Calculated properties

Calculations on scandium aluminate [R3c, no. 161] with PBE yield a C13 of 90.18 GPa, a C33 of 250.1 GPa, a C44 of 95.58 GPa, a Poisson's ratio (Voigt–Reuss–Hill average) of 0.268, a longitudinal wave velocity of the polycrystalline aggregate of 8.844 km s⁻¹ and a vt (polycrystal) of 4.979 km s⁻¹. In experiments on ScAlO3 (Pnma), the longitudinal speed of sound is 9.25 km/s (polycrystal, bulk density 4.15 g/cm3) and the transverse speed of sound is 4.86 km/s (polycrystal, bulk density 4.15 g/cm3). With PBEsol, we obtain for ZrTiCN [P4/mmm, no. 123] a C13 of 112.0 GPa, a C33 of 610.9 GPa, a C44 of 173.3 GPa, a Poisson's ratio (Voigt–Reuss–Hill average) of 0.209, a longitudinal wave velocity of the polycrystalline aggregate of 9.049 km s⁻¹ and a vt (polycrystal) of 5.491 km s⁻¹. When ZrTiCN (alloy, Fm-3m) is measured, the Poisson's ratio is 0.21 (sound velocity). Calculations on Sb2STe2 [R3m, no. 160] with PBE+D3(BJ) yield a C13 of 27.80 GPa, a C33 of 50.10 GPa and a C44 of 35.95 GPa. With PBE, we obtain for CuOsZr2 [P4/mmm, no. 123] a C13 of 117.4 GPa, a C33 of 195.3 GPa, a C44 of 60.93 GPa, a Poisson's ratio (Voigt–Reuss–Hill average) of 0.332, a longitudinal wave velocity of the polycrystalline aggregate of 4.750 km s⁻¹ and a vt (polycrystal) of 2.383 km s⁻¹. With PBEsol, we obtain for Bi2NiPd [P-3m1, no. 164] a C13 of 86.16 GPa, a C33 of 136.2 GPa and a C44 of 49.61 GPa. With PBE, we obtain for LaCaNaI6 [P312, no. 149] a C13 of 12.77 GPa, a C33 of 23.49 GPa and a C44 of 9.40 GPa. Calculations on ordered In0.4Ga0.6P [R3m, no. 160] with PBEsol yield a C13 of 39.78 GPa, a C33 of 155.7 GPa and a C44 of 36.44 GPa. Calculations on GaCo3Fe2 [P4/mmm, no. 123] with PBEsol yield a C13 of 168.5 GPa, a C33 of 293.7 GPa, a C44 of 139.6 GPa and a largest single-site spin moment (m_max) of 2.748 μ_B. Calculations on sodium tetraselenophosphate [P-421c, no. 114] with PBE yield a C13 of 13.63 GPa, a C33 of 32.51 GPa and a C44 of 5.60 GPa. With PBE+D3, we obtain for Mg2CdHg2S5 [I-4m2] a C13 of 54.14 GPa, a C33 of 64.67 GPa, a C44 of 21.49 GPa, a Poisson's ratio (Voigt–Reuss–Hill average) of 0.389, a longitudinal wave velocity of the polycrystalline aggregate of 4.005 km s⁻¹ and a vt (polycrystal) of 1.710 km s⁻¹. With r2SCAN, we obtain for ordered Sc0.5In0.5N [P3m1, no. 156] a C13 of 107.8 GPa, a C33 of 164.9 GPa and a C44 of 53.33 GPa. With PBEsol, we obtain for InScYN3 [I4mm, no. 107] a C13 of 122.4 GPa, a C33 of 271.0 GPa, a C44 of 114.6 GPa, a Poisson's ratio (Voigt–Reuss–Hill average) of 0.245, a longitudinal wave velocity of the polycrystalline aggregate of 7.160 km s⁻¹ and a vt (polycrystal) of 4.161 km s⁻¹.